Calculated properties

According to DFT (PBEsol), CsRbAg2BrCl3 in Cm has a formation enthalpy of -1.22 eV/atom.
At the DFT-LDA level, NiCu2Sn in P4/mmm shows a wavenumber of the lowest-lying optical phonon at the Brillouin zone centre (negative if imaginary) of 126.6 1/cm.
At the DFT (PBEsol) level, NbZnIn2 in P4/mmm shows a N(E) within ~0.2 eV of E_F of 0.732 states/eV per atom, a mean magnitude of the group velocity on the Fermi surface of 3.994 10⁵ m/s, a polycrystalline shear modulus in the Voigt-Reuss-Hill approximation of 41.51 GPa, a Young's modulus (Voigt–Reuss–Hill average) of 110.8 GPa, a C11 of 145.1 GPa and a C12 of 83.59 GPa.
According to SOGGA, TiZrZn2 in Fm-3m has a N(E) within ~0.2 eV of E_F of 0.337 states/eV per atom, a polycrystalline shear modulus in the Voigt-Reuss-Hill approximation of 53.37 GPa, a Young's modulus (Voigt–Reuss–Hill average) of 140.1 GPa, a C11 of 154.8 GPa, a C12 of 109.9 GPa and a C44 of 94.14 GPa.
At the DFT (PBEsol) level, Ba2ScBiO6 in R-3 ((0001) plane strained biaxially by -2%) (remark: doubtful: the cell's symmetry or starting geometry may have kept it from a lower structure) shows a unit-cell parameter c of 14.65 Å, a minimum distance from Bi to its nearest neighbors of 2.078 Å, a d_max from Bi to its first coordination shell of 2.078 Å and a strain along the (0001) plane normal of 1.544 %.
At the HSE06 hybrid DFT level, LiYSe2 in I4_1/amd shows a calculated energy band gap of 2.39 eV.
At the DFT (PBEsol) level, SrZnCuGe2 in I-4m2 shows a formation enthalpy of -0.42 eV/atom.
According to r2SCAN0, Sr6SnPbNF in F-43m has a calculated energy band gap of 1.13 eV.
At the HSE12 level, C11b Cr2Al (+2% [100] uniaxial strain) shows a cell volume per atom of 12.3 Å^3/atom.
Experimentally, ZnSe (F-43m) has a volume of 22.55 Å³/atom (diffraction). According to vdW-DF3-opt2, ZnSe has a cell volume per atom of 22.8 Å^3/atom.
According to PBEsol+DMFT, Pt2Pd2CoNi3 in C2/m has a calculated energy band gap of 0.00 eV.
At the DFT (PBEsol) level, HfCuNi3Zn in R3m shows a N(E) within ~0.2 eV of E_F of 0.618 states/eV per atom, a polycrystalline shear modulus in the Voigt-Reuss-Hill approximation of 78.22 GPa, a Young's modulus (Voigt–Reuss–Hill average) of 205.7 GPa, a C11 of 299.5 GPa, a C12 of 126.3 GPa and a C13 of 124.1 GPa.